When a (10-10) slab of LiCd [R-3m, #166] (thickness t = 4.3 Å) is calculated with PBEsol, the average distance from each atom to its closest neighbor is 2.862 Å, the slab thickness between the outermost nuclei is 2.859 Å and the shortest interatomic contact is 2.752 Å. We ran r2SCAN on cubic ZrN and found that its K0 is 264 GPa. In the lab, ZrN (Fm-3m) shows a bulk modulus of 248 GPa. When a (001) slab of eta-AuSn4 [Ccce, #68] (thickness t = 10.0 Å) is calculated with PBE, the density of states N(E) averaged over approximately EF ± 0.2 eV is 0.458 states/eV per atom. We ran rev-vdW-DF2 on Sn2PtS5Se [P3m1, #156] and found that its ΔHf is -0.46 eV per atom. When a neutral silicon-on-tin antisite defect in ordered Sn0.5Si0.5C [P63mc, #186] (periodic cell with 32 atoms) is calculated with PBE, the mean outward displacement of first-shell atoms from the defect site is -0.193 Å and the largest displacement magnitude among host-lattice atoms is 0.223 Å. When the (110) surface of ZrTi2N3 [I4/mmm] (4.4 Å film) is calculated with PBE, the density of states N(E) averaged over approximately EF ± 0.2 eV is 0.400 states/eV per atom. When TiTaGe2Si2 [C2, #5] is calculated with vdW-DF, the density of states N(E) averaged over approximately EF ± 0.2 eV is 0.295 states/eV per atom. We ran PBE on the (001) surface of MnVO4 [P21/c] (7.3 Å film) and found that its magnetic moment is 0.67 Bohr magnetons per atom. We ran PBE on a (0001) slab of corundum-type In2O3 (thickness t = 7.3 Å) and found that its electron affinity is 5.17 eV. Experimentally, In2O3 (Ia-3) has an electron affinity of 4.45 eV. We ran r2SCAN on a (11-20) slab of ordered PbTe0.5S0.5 [R-3m, #166] (thickness t = 8.7 Å) and found that its average distance from each atom to its closest neighbor is 2.822 Å, its slab thickness between the outermost nuclei is 6.947 Å and its shortest interatomic contact is 2.733 Å. When Ta3CN2 [Amm2, #38] is calculated with PBEsol, the a-axis length is 2.911 Å, the b-axis lattice constant is 9.155 Å, the lattice parameter c is 5.171 Å, the calculated density is 14.04 g cm⁻³, the average distance from each atom to its closest neighbor is 2.087 Å and the shortest interatomic contact is 2.036 Å. We ran PBE on the (11-20) surface of MgNiO2 [R-3m] (9.0 Å film) (remark: doubtful) and found that its computed band gap is 0.00 eV.